Calculated properties

Sc2Ru3Ni3C2 (P-4m2)
functional: DFT (LDA)
density of states within about 0.2 eV of the Fermi level: 0.650 states/eV per atom

CoO2, sheet, +0.8% uniaxial strain in its plane, at right angles to a shortest lattice vector
functional: WC
density of states within about 0.2 eV of the Fermi level: 0.670 states/eV per atom
spin polarisation near the Fermi level: -87.09 %
largest spin moment on one atom: 0.746 μB

hexagonal TaNbCN (P-6m2), +1% biaxial strain parallel to (0001)
functional: DFT (PBEsol)
density of states within about 0.2 eV of the Fermi level: 0.503 states/eV per atom
energy relative to the unstrained cell: 4.627 meV/atom
mean in-plane stress, positive in tension: 7.066 GPa

orthorhombic HfVB2 (Pmn21), +2.25% [001]/[010] shear strain
functional: DFT (PBE)
density of states within about 0.2 eV of the Fermi level: 0.416 states/eV per atom

cubic CdMgAuSn (F-43m)
functional: DFT (PBEsol)
density of states within about 0.2 eV of the Fermi level: 0.470 states/eV per atom
mean Fermi velocity: 10.23 10⁵ m/s

tetragonal PtNiAl2 (P4/mmm), +1.12% [010]/[001] shear strain
functional: DFT (PBEsol)
density of states within about 0.2 eV of the Fermi level: 0.381 states/eV per atom
mean Fermi velocity: 7.574 10⁵ m/s
energy relative to the unstrained cell: 0.560 meV/atom
shear stress: 1.185 GPa

monoclinic Au3Sn3Si (Cm)
functional: DFT (r2SCAN)
density of states within about 0.2 eV of the Fermi level: 0.333 states/eV per atom

SrAgSi3 (I4mm)
functional: LDA+SOC
density of states within about 0.2 eV of the Fermi level: 0.235 states/eV per atom

Sr2RuSnO6 (I4/m)
functional: DFT (PBEsol)
remark: not the ground state
density of states within about 0.2 eV of the Fermi level: 0.440 states/eV per atom
spin polarisation near the Fermi level: -99.39 %
largest spin moment on one atom: 1.071 μB

C40 TaGe2, -0.5% [0001] uniaxial strain
functional: DFT (PBEsol)
density of states within about 0.2 eV of the Fermi level: 0.362 states/eV per atom
energy relative to the unstrained cell: 0.513 meV/atom
uniaxial stress, positive in tension: -2.076 GPa

NbWS4, atomically thin sheet, biaxial in-plane strain ε = +1.2%
functional: AM05
density of states within about 0.2 eV of the Fermi level: 0.432 states/eV per atom
energy relative to the unstrained cell: 4.138 meV/atom
mean in-plane stress, positive in tension: 1.823 N/m

hcp Ru
functional: DFT (PBEsol)
density of states within about 0.2 eV of the Fermi level: 0.790 states/eV per atom
mean Fermi velocity: 6.608 10⁵ m/s

rock-salt ScN (Fm-3m), +1.5% uniaxial strain along [001]
functional: WC
density of states within about 0.2 eV of the Fermi level: 0.026 states/eV per atom
energy relative to the unstrained cell: 2.789 meV/atom
uniaxial stress, positive in tension: 5.257 GPa

monoclinic RuCoNi2 (Cc), +1.2% [100] uniaxial strain
functional: DFT (PBE)
density of states within about 0.2 eV of the Fermi level: 1.448 states/eV per atom
spin polarisation near the Fermi level: -32.44 %
largest spin moment on one atom: 1.631 μB
energy relative to the unstrained cell: 1.318 meV/atom
uniaxial stress, positive in tension: 3.187 GPa

monoclinic Ta2Ru2IrCo3 (C2/m)
functional: DFT (PBEsol)
density of states within about 0.2 eV of the Fermi level: 0.980 states/eV per atom

hexagonal CaPd5 (P6/mmm), fixed SrPd5 cell
functional: DFT (PBE)
density of states within about 0.2 eV of the Fermi level: 0.865 states/eV per atom

hexagonal NbP (P-6m2), +1.5% equibiaxial strain in (0001), other strain components zero
functional: DFT (PBE)
density of states within about 0.2 eV of the Fermi level: 0.293 states/eV per atom
mean Fermi velocity: 3.098 10⁵ m/s
energy relative to the unstrained cell: 7.997 meV/atom
mean in-plane stress, positive in tension: 5.214 GPa

tetragonal KNaPbN2 (P-4m2)
functional: DFT (PBE)
remark: doubtful
density of states within about 0.2 eV of the Fermi level: 0.143 states/eV per atom

hexagonal Ni6Si2Ge (P-6), at p = 5 GPa
functional: DFT (PBE)
density of states within about 0.2 eV of the Fermi level: 0.310 states/eV per atom

L10 FePt (P4/mmm)
functional: DFT (r2SCAN)
density of states within about 0.2 eV of the Fermi level: 0.568 states/eV per atom
mean Fermi velocity: 5.860 10⁵ m/s
spin polarisation near the Fermi level: -49.07 %
largest spin moment on one atom: 3.163 μB
measured: ordered moment = 2.8 μB (for Fe, by neutron diffraction, on a bulk sample)

rhombohedral LuSnPBr (R3m)
functional: DFT (LDA)
density of states within about 0.2 eV of the Fermi level: 0.625 states/eV per atom
mean Fermi velocity: 2.386 10⁵ m/s

Pb4Ge5C (R3m)
functional: DFT (PBEsol)
density of states within about 0.2 eV of the Fermi level: 0.253 states/eV per atom

Pd6GeSi2 (P-62m), +3% biaxial strain in the (0001) plane
functional: PBE+SOC
density of states within about 0.2 eV of the Fermi level: 0.213 states/eV per atom

rhombohedral TaV3N4 (R-3m), at p = 1.5 GPa
functional: DFT (PBEsol)
density of states within about 0.2 eV of the Fermi level: 0.748 states/eV per atom

hexagonal VSn2 (P6422), +3.6% uniaxial deformation along [0001], cell otherwise fixed
functional: DFT (PBEsol)
density of states within about 0.2 eV of the Fermi level: 0.651 states/eV per atom
spin polarisation near the Fermi level: 21.55 %
largest spin moment on one atom: 0.738 μB
energy relative to the unstrained cell: 14.13 meV/atom
uniaxial stress, positive in tension: 6.605 GPa

NbW2S6, atomically thin sheet
functional: DFT (PBEsol)
density of states within about 0.2 eV of the Fermi level: 0.349 states/eV per atom

hexagonal LiMgSn (P63/mmc)
functional: r²SCAN+SOC
density of states within about 0.2 eV of the Fermi level: 0.335 states/eV per atom

rocksalt HfN
functional: DFT (r2SCAN)
density of states within about 0.2 eV of the Fermi level: 0.296 states/eV per atom
mean Fermi velocity: 11.10 10⁵ m/s
shear modulus (Hill average): 172.3 GPa
Young's modulus (Hill average): 431.9 GPa
elastic constant C11: 633.2 GPa
elastic constant C12: 121.5 GPa
measured: shear modulus = 174 GPa (rock salt), Young's modulus = 420 GPa (ceramic, 298 K, 5% porosity), C11 = 679 GPa (295 K, neutron scattering), C12 = 119 GPa (295 K, neutron scattering)

cubic PdCuNiSn (F-43m)
functional: r²SCAN+rVV10
density of states within about 0.2 eV of the Fermi level: 0.473 states/eV per atom
mean Fermi velocity: 7.443 10⁵ m/s

GaGe2SbTe5 (P3m1)
functional: rVV10
density of states within about 0.2 eV of the Fermi level: 0.293 states/eV per atom

Ba2HfTe4 (I4/mmm)
functional: WC
remark: doubtful
density of states within about 0.2 eV of the Fermi level: 0.086 states/eV per atom

Th3Ge2 (P4/mbm), -2.25% biaxial strain in the (001) plane
functional: DFT (PBEsol)
density of states within about 0.2 eV of the Fermi level: 0.866 states/eV per atom
energy relative to the unstrained cell: 11.99 meV/atom
mean in-plane stress, positive in tension: -3.235 GPa